Calculations on Ru3Hf2Sb2 (#160) with r²SCAN yield an average volume per atom of 18.1 A^3/atom.
With r²SCAN, we obtain for Sc2Al (I4/mmm) an average volume per atom of 21.2 A^3/atom.
Calculations on C16H12Cl2N4Zn (#2) with r²SCAN+rVV10 yield an average volume per atom of 10.9 A^3/atom.
With r²SCAN+rVV10, we obtain for C15H17N3 (P-1) an average volume per atom of 8.7 A^3/atom.
Calculations on Sn4Ir4La3 (#217) with r²SCAN yield an average volume per atom of 23.9 A^3/atom.
With r²SCAN+rVV10, we obtain for TaAg3Se4 (#215) an average volume per atom of 29.1 A^3/atom.
Calculations on Hf3Zr3FeSn2 (P-62m) with r²SCAN yield an average volume per atom of 21.1 A^3/atom.
With r²SCAN+U+rVV10, we obtain for Cu2Bi4LaSr3O12 (#1) an average volume per atom of 15.7 A^3/atom.
With r²SCAN, we obtain for FeIr5 (Cm) an average volume per atom of 14.0 A^3/atom.
With r²SCAN, we obtain for Nb2TaSe4 (#12) an average volume per atom of 20.1 A^3/atom.
Calculations on PuSb (P4/mmm) with r²SCAN+rVV10 yield an average volume per atom of 27.1 A^3/atom. In experiments on PuSb (Fm-3m), the volume is 30.15 Å³/atom (diffraction).
With r²SCAN, we obtain for L21 AlMnCu2 an average volume per atom of 12.9 A^3/atom. Measurements on it find a volume of 13.17 Å³/atom (diffraction).
Calculations on BiCu2Pd8 (#12) with r²SCAN yield an average volume per atom of 15.1 A^3/atom.
Calculations on Ag8Au2Sn (C2/m) with r²SCAN yield an average volume per atom of 17.9 A^3/atom.
Calculations on Y4NiCu3 (Pm) with r²SCAN yield an average volume per atom of 21.1 A^3/atom.
Calculations on Ca4Ni3(CN)2C (C2/m) with r²SCAN yield an average volume per atom of 14.8 A^3/atom.
Calculations on AgICl5 (#2) with r²SCAN+rVV10 yield an average volume per atom of 30.1 A^3/atom.
With r²SCAN, we obtain for Cu2RhMg3Y3 (#189) an average volume per atom of 21.2 A^3/atom.
Calculations on SnCu4Ba2Ge3 (#115) with r²SCAN yield an average volume per atom of 20.8 A^3/atom.
With r²SCAN, we obtain for Ga2O3 (gallium oxide) (#194) an average volume per atom of 10.2 A^3/atom. Experimentally, Ga2O3 (C2/m) has a volume of 10.44 Å³/atom (273 K, diffraction).
Calculations on Sn3IrMg (#12) with r²SCAN yield an average volume per atom of 23.1 A^3/atom.
With r²SCAN, we obtain for Ti2FeAl3 (P63/mmc) an average volume per atom of 15.0 A^3/atom.
Calculations on Nb5Ti5Ge6 (#38) with r²SCAN yield an average volume per atom of 16.3 A^3/atom.
Calculations on Zn4AuNi (#12) with r²SCAN yield an average volume per atom of 13.7 A^3/atom.
With r²SCAN, we obtain for Sn3Ba7O2 (#65) an average volume per atom of 33.5 A^3/atom.
Calculations on In3Cu3SiSe8 (#81) with r²SCAN+rVV10 yield an average volume per atom of 24.3 A^3/atom.
Calculations on Cu2Fe3SbP6O24 (#1) with r²SCAN+U yield an average volume per atom of 12.1 A^3/atom.
Calculations on Ga4Ag2Sc3 (#12) with r²SCAN yield an average volume per atom of 18.2 A^3/atom.
Calculations on PbAgK2F8 (#2) with r²SCAN yield an average volume per atom of 17.7 A^3/atom.
Calculations on CoTi8Sb2 (#12) with r²SCAN yield an average volume per atom of 17.0 A^3/atom.
With r²SCAN, we obtain for RuZrAcO6 (#149) an average volume per atom of 14.8 A^3/atom.
With r²SCAN, we obtain for Zn12Zr (#139) an average volume per atom of 14.6 A^3/atom.